DFT results

| crystal | space group | system | functional | remark | result | experimental value |
|---|---|---|---|---|---|---|
| S2 Se2 Ta1 W1 | P3m1, #156 | +1% (0001) biaxial strain, out-of-plane dimension fixed | PBE+D3(BJ) | - | DOS within ~0.4 eV of EF 0.339 states/eV per atom; strain-induced change in total energy 2.775 meV atom⁻¹; average in-plane stress (σxx + σyy)/2 (tensile > 0) 2.407 GPa | - |
| Mo4 N6 W1 Zr1 | P3m1, #156 | -1.2% [1-100] uniaxial strain | PBEsol | - | DOS within ~0.4 eV of EF 0.413 states/eV per atom; strain-induced change in total energy 2.301 meV atom⁻¹; uniaxial stress (tension positive) -5.876 GPa | - |
| CoCdZn4O6 | R3 | - | WC | doubtful | DOS within ~0.4 eV of EF 0.161 states/eV per atom; spin polarisation near the Fermi level -82.68 % | - |
| C1 Mo1 N1 Ti1 | Cm, #8 | -1.2% (001) biaxial strain | PBEsol | - | DOS within ~0.4 eV of EF 0.376 states/eV per atom; strain-induced change in total energy 5.690 meV atom⁻¹; average in-plane stress (σxx + σyy)/2 (tensile > 0) -7.155 GPa | - |
| B5 In1 N5 P1 | P3m1, #156 | - | LDA | - | DOS within ~0.4 eV of EF 0.276 states/eV per atom | - |
| Mn3SnN | R-3m | +0.8% biaxial strain in the (0001) plane | optB88-vdW | - | DOS within ~0.4 eV of EF 0.741 states/eV per atom; largest atomic spin magnetic moment 2.555 μB | unstrained Mn3SnN (Pm-3m): ordered moment 2.5 μB (powder, for Mn, 250 K, neutron diffraction) |
| Pu2C3-type yttrium sesquicarbide | - | +1.5% (001) biaxial strain | LAK | - | DOS within ~0.4 eV of EF 0.317 states/eV per atom | - |
| C5 Ge1 Si4 Sn2 | Pm, #6 | +2.4% [100] uniaxial strain | MS2 | - | DOS within ~0.4 eV of EF 0.092 states/eV per atom; strain-induced change in total energy 4.718 meV atom⁻¹; uniaxial stress (tension positive) 4.899 GPa | - |